* V2NaO4 in #141: r2SCAN volume 11.1 Å³/atom [measured: V2NaO4 (C2/c): volume = 11.58 Å³/atom (293 K, diffraction)]
* ScHf3N5 in Cm: r2SCAN volume 12.8 Å³/atom
* Ta2YCsO7 in #123: r2SCAN volume 15.3 Å³/atom
* HfVF6 in Fm-3m: r2SCAN volume 16.8 Å³/atom [measured: volume = 16.25 Å³/atom (diffraction)]
* NiMnSi in #62: r2SCAN+rVV10 volume 11.9 Å³/atom
* Ga2Ir3Mn in #123: r2SCAN volume 13.9 Å³/atom
* KFeTe2 in C2/c: r2SCAN volume 34.2 Å³/atom
* Tl3Cs2I5Br2 in #123: r2SCAN+rVV10 volume 44.8 Å³/atom